Computed values

According to DFT-LDA, cubic CoFeBa$_{2}$O$_{6}$ (Fm$\bar{3}$m, no. 225) has a net moment of 0.6 μB per atom.
At the PBEsol+SOC level, tetragonal Pb$_{3}$U (P4/mmm, no. 123) shows a net moment of 0.0 μB per atom.
According to PBEsol+SOC, tetragonal Pt$_{6}$MnCr (P4/mmm, no. 123) (+2% biaxial strain in the (110) plane) has a net moment of 0.9 μB per atom.
According to r2SCAN meta-GGA, tetragonal Co$_{2}$Mn$_{4}$SiGe (P$\bar{4}$m2, no. 115) (remark: doubtful) has a net moment of 0.8 μB per atom.
According to DFT-LDA, cubic Co$_{4}$FeZr (F$\bar{4}$3m, no. 216) (-1.2% biaxial strain in the (001) plane) has a net moment of 1.1 μB per atom.
At the GGA-PBEsol level, orthorhombic Fe$_{2}$NbB$_{4}$ (Immm, no. 71) shows a net moment of 0.3 μB per atom.
According to GGA-PBEsol, trigonal ZnMnPbF$_{6}$ (P312, no. 149) (on the lattice of BaMnZnF6) has a net moment of 0.6 μB per atom.
At the rMS-RPBEl level, TaMnRhPt (Pmmm) (spins parallel) shows a net moment of 0.7 μB per atom.
At the GGA-PBEsol level, SmCo3B2 (P6/mmm) (-3.6% uniaxial strain along [0001], other dimensions held) shows a net moment of 0.8 μB per atom. Experimentally, unstrained SmCo3B2 (P6/mmm) has a saturation moment per atom of 0.0297 μB.
At the rVV10 level, orthorhombic PtFe$_{7}$ (Pmmm, no. 47) shows a net moment of 2.3 μB per atom.
At the PBEsol+SOC level, Fe4IrCuGe2 (P-4m2) shows a net moment of 1.1 μB per atom.
At the GGA-PBEsol level, tetragonal Pd$_{6}$FeMg (P4/mmm, no. 123) (-1% biaxial strain in the (001) plane) shows a net moment of 0.5 μB per atom.
According to DFT-LDA, monoclinic VBa$_{2}$O$_{3}$ (C2/m, no. 12) has a net moment of 0.0 μB per atom.
At the GGA-PBEsol level, Fe3NiSi4 (R3) (at 7.5 GPa) shows a net moment of 0.2 μB per atom.
According to WC, tetragonal GaHgMn$_{2}$ (P4/mmm, no. 123) (on the lattice of Mn2ZnGa) has a net moment of 1.2 μB per atom.
According to r2SCAN meta-GGA, Mn4FeAl5 (P4/mmm) (remark: doubtful: it relaxed to a cell whose proportions differ from the given one's by over 8%) has a net moment of 1.3 μB per atom.
According to GGA-PBEsol, tetragonal FeMnGe$_{2}$ (P4/mmm, no. 123) has a net moment of 0.2 μB per atom.
According to PBE+U, monoclinic CoV$_{3}$ScO$_{8}$ (Cc, no. 9) has a net moment of 0.1 μB per atom.
At the DFT-LDA level, L10 NiFe shows a net moment of 1.6 μB per atom. Experimentally, Fe0.5Ni0.5 (alloy, Fm-3m) has a saturation moment per atom of 1.69 μB (experimental value quoted from Swartzendruber et al.).
At the SOGGA level, tetragonal Fe$_{2}$La$_{3}$N$_{6}$ (I4/mmm, no. 139) shows a net moment of 0.5 μB per atom.
According to GGA-PBEsol, cubic Cu$_{3}$CoMo$_{4}$Nb$_{4}$Ti$_{4}$ (P$\bar{4}$3m, no. 215) has a net moment of 0.1 μB per atom.
At the WC level, Pb2ZnReO6 (I4/m) shows a net moment of 0.0 μB per atom.
According to DFT-LDA, tetragonal Al$_{6}$MnLa (P4/mmm, no. 123) has a net moment of 0.3 μB per atom.
According to HSE06 hybrid DFT, trigonal Sn$_{2}$NiCo$_{6}$Si$_{2}$ (P3m1, no. 156) (on the lattice of Co6NiGe2Si2) has a net moment of 0.7 μB per atom.